First-principles data

| formula | space group | case | method | remark | formation energy [eV per atom] | experiment |
|---|---|---|---|---|---|---|
| Be2Zn4Te2SSe3 | Cm | - | PBE+D3 | doubtful: it includes the strain energy of another functional's geometry | -0.57 | - |
| WMoS2Te2 | Cm | two-dimensional structure, 1 monolayer | r2SCAN+rVV10 | doubtful: it includes the strain energy of another functional's geometry | -0.52 | - |
| Ag3In2BiO6 | C2/m | - | DFT-PBE | - | -0.94 | - |
| RhMnS4 | P21/c | - | PET-OMat-S (machine-learned potential) | - | -0.53 | - |
| SrCaZn4P4 | C2/m | - | PET-OMAD-S (machine-learned potential) | - | -0.71 | - |
| TiGeSi2O8 | C2 | - | r2SCAN+D3(BJ)-ATM | doubtful: it includes the strain energy of another functional's geometry | -2.72 | - |
| Ni2GaAs | Pmn21 | - | DFT-PBEsol | doubtful: it includes the strain energy of another functional's geometry | -0.37 | - |
| Cs2Ge2Cl3Br3 | Cm | - | revTPSS | doubtful: it includes the strain energy of another functional's geometry | -1.27 | - |
| tantalum pentoxide | Pmmn | - | DFT-r2SCAN | - | -3.10 | Ta2O5 (phase not stated): formation enthalpy = -2047 kJ/mol, or -3.0308 eV/atom (298 K) |
| Ta3Nb2 | C2/m | - | DFT (LDA) | - | 0.00 | - |
| ZrTiO4 | P2/c | - | DFT-PBE | - | -3.24 | ZrTiO4 (alloy, Pbcn): formation enthalpy = -2024 kJ/mol (298 K, oxide-melt solution calorimetry) |
| Au2P3 | C2/m | - | revPBE | doubtful: it includes the strain energy of another functional's geometry | -0.11 | formation enthalpy = -0.202 eV/atom (298 K, relative to white phosphorus) |
| W4S3Se2Te3 | Pm | - | DFT (LDA) | doubtful: it includes the strain energy of another functional's geometry | -0.47 | - |
| Hf2ZrS2Se4 | Cm | - | PET-MAD-S 1.6 (machine-learned potential) | doubtful: it includes the strain energy of another functional's geometry | -1.63 | - |
| tin monoxide | Pmn21 | two-dimensional structure, 1 monolayer | DFT (LDA) | doubtful: it includes the strain energy of another functional's geometry | -1.36 | - |
| geikielite (magnesium titanate) | - | - | RPBE | doubtful: it includes the strain energy of another functional's geometry | -2.76 | formation enthalpy = -1572.6 kJ/mol (298.15 K, solution calorimetry) |